LiNiO2 [P4/mmm], +1.5% biaxial strain in the (110) plane | PBE | magnetic moment 0.04 Bohr magnetons per atom
W3GeSi5 [Fmm2], at 16 GPa | LDA | density of states within about 0.2 eV of the Fermi energy 0.082 states/eV per atom
double perovskite O6Sr2WZn [P21/c], -1.5% [010] uniaxial strain | PET-MAD-S 1.6 (machine-learned potential) | strain-induced change in total energy 1.606 meV per atom | uniaxial stress (tension positive) -2.746 GPa
Bi3GeSbTe7 [P3m1] | r2SCAN+rVV10 | E_form -0.20 eV per atom
GeSi5N8 [I-4] | B3LYP | calculated smallest valence-to-conduction band gap at the same k-point 5.964 eV
C4Si3Ta [P3m1], -1.5% [11-20] uniaxial strain | PET-MAD-S 1.6 (machine-learned potential) | strain-induced change in total energy 3.156 meV per atom | uniaxial stress (tension positive) -6.045 GPa
moschelite (HgI) [I4/mmm] | BLYP+D3(BJ) (remark: doubtful: it relaxed to a cell whose proportions differ from the given one's by over 8%) | volume 31.2 Å^3/atom [measured: volume 34.92 Å³/atom (150 K, diffraction)]
Ge3Si3N8 [P-6], -2.25% biaxial strain in the (0001) plane, other dimensions held | PBEsol | avg. in-plane stress (+ = tension) -11.86 GPa